Calculated properties

Q: What does r²SCAN give for HfOSe (P2₁3, #198)?
A: The volume is 16.3 Å³ per atom.

Q: What does r²SCAN give for a Hᵢ center in Cr₂Be₃Si (P4₃32, #212)?
A: The Eb of one added H atom is -0.82 eV, the volume change on inserting one H atom is 3.2 Å3 and the M_tot(host cell + one H atom) − M_tot(host cell) is 0.13 μ_B.

Task: estimate the r2SCAN+rVV10 result for Ni₇PdGa₁₆S₃₂ (C2/m, #12) (remark: the magnetic order is undecided).
Answer: maximum atomic magnetic moment μ_max 1.41 μ_B and magnetization 0.04 T

Q: What does HSE06+D3 give for Si4BiAsH4 (R3m)?
A: The calculated VBM–CBM gap is 1.68 eV.

Q: What does r²SCAN give for PaFe₂Ga (Fm-3m, #225)?
A: The volume is 16.1 Å³ per atom.

Q: What does r²SCAN give for GdAg₇GaV₇F₄₈ (Cm, #8)?
A: The heat of formation is -2.67 eV/atom.

Q: What does r²SCAN give for the Cs₃SnTe₃ (11-1) surface (C2/c, #15)?
A: The surface energy γ is 0.17 J m⁻².

In experiments on SbAsO5 (P212121), the volume is 14.04 Å³/atom (diffraction).
Task: estimate the r2SCAN+rVV10 result for SbAsO₅ (C2, #5).
Answer: volume 10.4 Å³ per atom